Computed values

| Crystal | Symmetry | System | Method | Atomic volume [Å^3/atom] | measured |
|---|---|---|---|---|---|
| Na2HgI4 | I-4 | -1% biaxial strain in the (001) plane | DFT (PBEsol) | 42 | - |
| NbTiCSi | P4/mmm | - | PET-MAD-S 1.6 (machine-learned potential) | 14 | - |
| PAsO4 | Pnma | -0.8% biaxial strain in the (001) plane | PBE+D3(BJ) | 13 | unstrained PAsO4 (Pnma): volume 12.71 Å³/atom (diffraction) |
| Mn3Ga | P21/m | - | DFT (PBE) | 12 | - |
| Ti2Ni2AlSb | R3m | +0.8% biaxial strain in the (0001) plane | DFT (PBEsol) | 16 | - |
| Sr2HfPbO6 | P4/mmm | - | MACE-MPA-0+D3(BJ) (machine-learned potential) | 15 | - |
| Sr2ZrRuO6 | P4/mbm | - | SevenNet-0 (machine-learned potential) | 13 | - |
| NaTi2O3 | P-3m1 | -2.4% uniaxial strain along [11-20] | DFT (PBE) | 10 | - |
| Ga2TeSe | P3m1 | at 8 GPa | PBE+D3(BJ) | 23 | - |
| HCl | I4mm | at 3 GPa | r²SCAN+D3(BJ) | 15 | HCl (Cmc21) at ambient pressure: volume 19.77 Å³/atom (diffraction) |
| 2H-AlN | - | - | DFT (PBE) | 11 | volume 10.43 Å³/atom (diffraction) |
| WSTe | P-3m1 | -0.75% biaxial strain in the (0001) plane | PBE+D3(BJ) | 20 | - |
| LuTaO4 | P-4m2 | - | DFT (PBE) | 11 | LuTaO4 (P2/c): volume 11.92 Å³/atom (diffraction) |
| Si3Ge3N8 | R3 | +3% uniaxial strain along [0001] | DFT (PBEsol) | 11 | - |
| ZnCdTe2 | P-4m2 | - | Stillinger-Weber (force field) | 31 | - |
| GaAlP2 | P3m1 | +0.75% uniaxial strain along [11-20] | PET-OMat-S (machine-learned potential) | 21 | - |